Formula & Symmetry & System & expt. & Theory & Remark & Result \\
\hline
Mg₃Al₂Si₃O₁₂ garnet & - & gap: HSE06, wavelength: 589, thickness: 500 & - & r2SCAN with independent particles and HSE06's gap & - & spread in the absorption edge across light polarizations 0.00 eV; linear absorption coefficient at a wavelength of 589 nm 0.00 per μm; photovoltaic efficiency limit for an absorber thickness of 500 nm 0.0 %; high-frequency dielectric constant ε∞ in the independent-particle approximation 2.81; Abbe coefficient 83.7 \\
palladium selenite (PdSeO₃) & P2₁/m, monoclinic & - & PdSeO3 (P21/m): optical gap = 2.71 eV (nanostructure, 2 layers, UV-vis absorption) & HSE06+D3 & - & computed VBM–CBM gap 3.1 eV \\
Li₃Zn₄GaAl₂Si₁₀S₁₀ & C2/m, monoclinic & - & - & HSE06 & - & computed smallest direct band-gap energy Eg,dir 1.17 eV \\
Ni2GaGe & P21 & - & - & r²SCAN & - & modulus of rigidity (G) 54 GPa; elastic modulus (E) 146 GPa \\
Ba₇Ca₁₆HgBr₄₈ & P-31m, trigonal & - & - & r2SCAN0 & - & magnetization M 0.0 Bohr magnetons per atom \\
Ti₆NbV₇S₂₆ & P-3, trigonal & - & - & r²SCAN & - & theoretical density 3.45 g/cc; energy above the convex hull of competing phases 47 meV atom⁻¹; cohesive energy (E_coh) 4.87 eV atom⁻¹ \\
MgCoIr & Cmcm, orthorhombic & - & - & PBEsol & - & heat of formation -0.2 eV atom⁻¹ \\
K₂MgSiS₄ & P4₂/mcm, tetragonal & - & - & HSE06 & - & computed smallest direct band-gap energy Eg,dir 3.28 eV \\
YNiSi₂ & Cmcm, orthorhombic & - & - & r2SCAN+rVV10 & - & mean E_vac for a set of vacancies 1.90 eV \\
Y6Al2N & Fm-3m & - & - & r²SCAN & - & B0 64 GPa \\
Li2Pb2TeSe2 & R-3m & - & - & r2SCAN+rVV10 & - & computed smallest direct band-gap energy Eg,dir 1.58 eV \\
GeSiB₅ & C2, monoclinic & - & - & PBEsol & - & B0 158 GPa \\
RbLiBa₂Th₄CO₃F₁₂ & C2/m, monoclinic & - & - & r2SCAN+rVV10 & - & volume per atom 15 Å³/atom \\
KCa₄P₂Br₃ & R-3m, rhombohedral & substitutional Se on the Br site & - & the study of a defect (r2SCAN, against HSE06's band edges, with one trapped carrier's self-interaction removed) & - & E_f(defect) at EF = (EV + EC)/2 for the most favorable chemical potentials 0.09 eV \\
Ca₃VO₄ & Pm-3m, cubic & - & - & r2SCAN+U & - & modulus of rigidity (G) 89 GPa; elastic modulus (E) 216 GPa \\
Co₃NiPt₅ & Imm2, orthorhombic & - & - & r²SCAN & - & magnetization M 1.0 Bohr magnetons per atom \\
Ta₄Ir₅Ga & P2/m, monoclinic & - & - & r²SCAN & - & volume per atom 16 Å³/atom \\
potassium oxalate (K₂C₂O₄) & Pbam, orthorhombic & (111) face & - & r2SCAN+rVV10 & - & γ_surf 0.3 J/m2 \\
Tl₂LaSb₄O₁₂Cl & R-3, rhombohedral & - & - & r2SCAN+rVV10 & - & computed smallest direct band-gap energy Eg,dir 2.13 eV \\
Ti2Ni3Sb3 & Imm2 & (110) surface, no spin & - & r²SCAN & - & work function φ 4.3 eV \\
LiY₇Cu₁₆O₃₂ & P2, monoclinic & - & - & HSE06 & the magnetic order is undecided & magnetization M 0.1 Bohr magnetons per atom \\
Sr₃As₂S₆ & R3c, rhombohedral & - & - & r²SCAN & - & energy of the next band above the CBM at the same k-point, relative to the CBM 0.36 eV; minimum splitting between the top two valence bands near the VBM 0.00 eV; lowest hole effective mass in any crystal direction 1.20 m_e; mh* along the heaviest direction 2.45 m_e; splitting between the spin-up and spin-down valence band maxima 0.00 eV; splitting between the top two valence bands at the VBM 0.17 eV \\
Sr₂Cd₂P₂Se & R-3m, rhombohedral & - & - & r²SCAN & - & r2SCAN electronic dielectric constant 7.68 \\
AgPt3F16 & P-1 & - & - & r²SCAN & the magnetic order is undecided & largest local moment 0.48 μ_B; saturation magnetization 0.13 T; abs((N_↑ − N_↓)/(N_↑ + N_↓)) at EF 100 %; energetic preference for ferromagnetism over the lowest-lying alternative ordering 2 meV per magnetic atom \\